First-principles data

formula & space group & system & functional & remark & maximum zone-center phonon frequency (no LO-TO splitting) [1/cm] & experiment \\
\hline
AsCaMgSbSr & Cmc2$_1$ & - & PET-OMAD-S (machine-learned potential) & without LO-TO splitting & 269 & - \\
SnZr & Cmcm & - & PET-OMat-S (machine-learned potential) & without LO-TO splitting & 208 & - \\
Ga$_4$Sb$_2$SnTe & I$\bar{4}$2m & pressure: 8 GPa & LDA & without LO-TO splitting & 275 & - \\
TaReS3Se & P3m1 & - & HSE06+D3(BJ) & without LO-TO splitting & 415 & - \\
Si3Ge2Sn & I-4m2 & -3.6% uniaxial strain along [001] & GFN1-xTB (tight binding) & without LO-TO splitting & 426 & - \\
Cu$_4$Ga$_2$Ti$_3$ & P$\bar{6}$2m & - & PBEsol & without LO-TO splitting & 285 & - \\
CdNa$_2$O$_4$Pb & I$\bar{4}$2m & - & SevenNet-0 (machine-learned potential) & without LO-TO splitting & 523 & - \\
Br$_2$I$_4$NaRb$_2$Rh & C2/m & pressure: 4 GPa & r2SCAN & without LO-TO splitting & 294 & - \\
stannite copper cadmium germanium sulfide & - & - & r2SCAN & without LO-TO splitting & 374 & Cu2CdGeS4 (Pmn21): highest zone-centre phonon 388 cm⁻¹ (powder, 295 K, micro-Raman) \\
SrCa2LaNi & P4/mmm & - & PBEsol & without LO-TO splitting & 195 & - \\
Sn2TaSe4Te2 & C2/m & -1% biaxial strain in the (001) plane & r²SCAN+D3(BJ) & without LO-TO splitting & 219 & - \\
ordered Al$_{0.25}$Ga$_{0.75}$P & P3m1 & shear strain of +1.8% between the [0001] and [1$\bar{1}$00] directions & PET-MAD-S 1.6+D3(BJ) (machine-learned potential) & without LO-TO splitting & 459 & - \\